tetragonal ordered Ga₀.₅Sc₀.₅N (space group P4̄m2) (lattice fixed to that of GaAlN₂) was studied in PBE, where its mean nearest-neighbour distance equals 1.915 angstrom and its mean distance between the scandium site and the 4 closest atoms equals 1.987 angstrom. rhombohedral CGaGeTa (space group R3m) was studied in PET-OMAD-S (machine-learned potential), where its Hill-averaged shear modulus GH equals 20.38 GPa, its Hill-averaged Young's modulus equals 57.87 GPa, its elastic stiffness constant C11 equals 140.2 GPa, its elastic stiffness constant C12 equals 84.63 GPa, its elastic stiffness constant C13 equals 115.5 GPa and its elastic stiffness constant C33 equals 247.5 GPa. K4BeP2 (space group R-3m) was studied in PBEsol, where its ρ equals 1.720 g/cm3, its mean nearest-neighbour distance equals 2.720 angstrom, its a-axis lattice constant equals 5.513 angstrom, its lattice parameter c equals 25.01 angstrom and its mean distance between the beryllium site and the 2 closest atoms equals 1.990 angstrom. Experimentally, it has a = 5.588, c = 25.132 Å (structure determination). Within MACE-MPA-0 (machine-learned potential), trigonal C₂SiTa (space group P3m1) (+1.5% equibiaxial strain in (0001)) is found to have a volume of 12.7 Å³ per atom. TaGeSi (space group I4mm) was studied in PBE (remark: doubtful: differences from other cells or methods may come from unequal k-meshes, smearings or other settings), where its softest optical mode frequency at q = 0 (negative if unstable) equals 174.3 cm⁻¹. Within PBE, orthorhombic AlGaPd₈Y₂ (space group Cmmm) (remark: doubtful: it includes the strain energy of another functional's geometry) is found to have a formation energy per atom of -0.78 eV per atom. monoclinic AlB₃Mo (space group Cm) was studied in SevenNet-0 (machine-learned potential), where its volume equals 10.3 Å³ per atom. Within BLYP, Ge3N4 (space group P31c) is found to have an electron effective mass m* of 0.25 m_e. Within r2SCAN+rVV10, tetragonal O₆Pb₂TaTi (space group P4/mmm) is found to have a mean density of states in a window of roughly ±0.2 eV centred on EF of 0.299 states/eV per atom. trigonal AgAu₄InSn₆ (space group P3m1) was studied in rSCAN (remark: doubtful: it includes the strain energy of another functional's geometry), where its formation energy per atom equals -0.04 eV per atom. Within r2SCAN, Ni3CoB4 (space group Pm) is found to have a mean density of states in a window of roughly ±0.2 eV centred on EF of 0.494 states/eV per atom. Within PBE, monoclinic O₆Se₂TiZr₃ (space group Pm) (under 12 GPa) is found to have a volume of 13.8 Å³ per atom. B1 strontium selenide was studied in r2SCAN (remark: without LO-TO splitting), where its highest Γ-point phonon frequency equals 137 cm⁻¹. In the lab, it shows a zone-centre TO phonon of 141 cm⁻¹. monoclinic Al₂AsGa₂Sb₃ (space group C2) was studied in rSCAN (remark: doubtful: it includes the strain energy of another functional's geometry), where its configurational energy (Fmm2 ordering taken as zero) equals -0.635 meV per atom. Within HSE06, monoclinic LuO₇Si₂Ti (space group C2/c) is found to have a highest spin moment of any atom of 0.923 μ_B. tetragonal SrLaGaO₄ (strontium lanthanum gallate) (space group I4mm) was studied in PBEsol, where its static dielectric constant ε0 equals 32.2. Experiment gives SrLaGaO4 (alloy, I4/mmm) a static permittivity of 22 (microwave). Within PBEsol, hexagonal SiC (silicon carbide) (space group P6₃/mmc) is found to have a mean density of states in a window of roughly ±0.2 eV centred on EF of 0.117 states/eV per atom and a relative energy E_rel (reference: R3m structure) of 708.3 meV per atom. orthorhombic Pd₃Si₃VZr₂ (space group Amm2) was studied in PET-OMat-S (machine-learned potential), where its softest optical mode frequency at q = 0 (negative if unstable) equals 86.38 cm⁻¹. Within PBEsol, In2Ga4P5As (space group Cm) (-1.2% uniaxial strain along [100]) is found to have a first-shell Ga bond distance (max.) of 2.415 angstrom and a mean transverse normal strain of 0.301 %. Within PBEsol, orthorhombic Co₃Fe₂Pt (space group Cmmm) (-3% [001] uniaxial strain) is found to have a net magnetic moment μ of 1.84 Bohr magnetons per atom. Within PBE, orthorhombic BiGe₂Sb₃Se₈ (space group C222) is found to have a formation energy per atom of -0.18 eV per atom. trigonal S₂SeTeZn₄ (space group P3m1) was studied in Stillinger-Weber (force field) (remark: without LO-TO splitting), where its highest Γ-point phonon frequency equals 429 cm⁻¹. Within PBEsol, monoclinic ordered In₀.₄Ga₀.₆N (space group C2) (-2% [010] uniaxial strain) is found to have a directionally averaged hole effective mass (harmonic mean) of 0.189 m_e and an elastic strain energy of 2.074 meV per atom. Within PET-OMat-S (machine-learned potential), cubic CuZr (space group Pm3̄m) (+1.5% equibiaxial strain in (111)) (remark: without LO-TO splitting) is found to have a highest Γ-point phonon frequency of 164 cm⁻¹. Within PBEsol, SnGeTe2 (space group Cm) is found to have a volume of 28.3 Å³ per atom. Within r2SCAN, orthorhombic ordered Cd₀.₅Zn₀.₅O (space group Pmc2₁) (ordering with P1 symmetry, 67% of pairs unlike) is found to have a ρ of 6.222 g/cm3, a mean nearest-neighbour distance of 2.028 angstrom, an a-axis lattice constant of 3.394 angstrom, a lattice constant b of 6.006 angstrom and a lattice parameter c of 5.493 angstrom. Within PBE, monoclinic Al₂AsBN₄ (space group Pm) is found to have a volume of 9.8 Å³ per atom. Within SevenNet-l3i5 (machine-learned potential), Cs2LiLuCl6 (space group R-3m) is found to have a softest optical mode frequency at q = 0 (negative if unstable) of 26.59 cm⁻¹. Within PBEsol0, gamma-GaSe (space group R3m) (+0.75% biaxial strain in the (0001) plane) is found to have a calculated lowest direct bandgap of 1.831 eV. In experiments on unstrained GaSe (R3m), the band gap is 2.0 eV. Within HSE06@PBE, a two-dimensional (2D) nanosheet of Bi₂InS₆Sb is found to have a calculated lowest direct bandgap of 1.959 eV. SnReTe4 (space group P3m1) was studied in LDA, where its mean density of states in a window of roughly ±0.2 eV centred on EF equals 0.858 states/eV per atom. Ga2SeS (space group R3m) was studied in r2SCAN+D3(BJ), where its directionally averaged hole effective mass (harmonic mean) equals 0.393 m_e.